Simulation summary

When neutral V$_\text{Se}$ (site 2 of 3) in monoclinic Pb$_{5}$SSe$_{3}$Te (Cm) (30-atom host supercell) is calculated with PBEsol (remark: doubtful: the k-points may have missed a band edge, or a crossing of bands), the calculated widest gap near the Fermi level is 0.316 eV. When orthorhombic Sn$_{2}$KI$_{5}$ (Fmmm) is calculated with M06-SX (remark: doubtful: the cell's symmetry or starting geometry may have kept it from a lower structure), the calculated widest gap near the Fermi level is 2.524 eV and the calculated gap between filled and empty levels is 2.524 eV. We ran HSE06 on In15HgP8As8 (P1) and found that its calculated widest gap near the Fermi level is 0.650 eV and its calculated gap between filled and empty levels is 0.000 eV. When Ga$_\text{Zn}$ (site 2 of 3) in monoclinic Zn$_{3}$Cd$_{2}$Mg$_{3}$Se$_{8}$ (Pm) (site fraction 1/6) is calculated with HSE06 (remark: doubtful), the calculated widest gap near the Fermi level is 1.366 eV, the net spin moment of the cell is 0.500 μB and the largest spin moment on one atom is 0.093 μB. We ran r2SCAN50 on a neutral Si-on-Sn antisite in SnGe2Si7 (Imm2) (50-atom cell) and found that its calculated widest gap near the Fermi level is 2.962 eV and its calculated gap between filled and empty levels is 2.962 eV. We ran HSE06 on tetragonal ordered PbS$_{0.5}$Se$_{0.5}$ (P4mm) and found that its calculated widest gap near the Fermi level is 0.822 eV and its calculated gap between filled and empty levels is 0.822 eV. Measurements on PbS0.5Se0.5 (alloy, Fm-3m) find a band gap of 0.33 eV (300 K). We ran r2SCAN on neutral V$_\text{La}$ in rhombohedral LaCsTe$_{2}$ (R$\bar{3}$m) (28-atom host supercell) and found that its calculated widest gap near the Fermi level is 1.835 eV and its calculated gap between filled and empty levels is 0.000 eV. We ran DD-r2SCANH on monoclinic dimagnesium tricarbide (C2/m) and found that its calculated widest gap near the Fermi level is 2.671 eV and its calculated gap between filled and empty levels is 2.671 eV. We ran HISS on neutral Zn$_\text{Cd}$ (site 1 of 2) in orthorhombic ordered Cd$_{0.75}$Zn$_{0.25}$S (Amm2) (32-atom host supercell) and found that its calculated widest gap near the Fermi level is 2.716 eV and its calculated gap between filled and empty levels is 2.716 eV. We ran r2SCAN0 on As$_\text{Te}$ in tetragonal TlKTe$_{2}$ (I4/mcm) (site fraction 1/16) and found that its calculated widest gap near the Fermi level is 1.670 eV, its calculated gap between filled and empty levels is 1.670 eV, its net spin moment of the cell is 1 μB and its largest spin moment on one atom is 0.563 μB. When N substituting for S (site 1 of 4) in Bi5SbS4Te5 (P3m1) (1 in 12) is calculated with HSE06+D3(BJ), the calculated widest gap near the Fermi level is 0.782 eV and the calculated gap between filled and empty levels is 0.000 eV. We ran r2SCAN+D3(BJ) on monoclinic Al$_{7}$InP$_{6}$As$_{2}$ (Cm) and found that its calculated widest gap near the Fermi level is 1.738 eV and its calculated gap between filled and empty levels is 1.738 eV.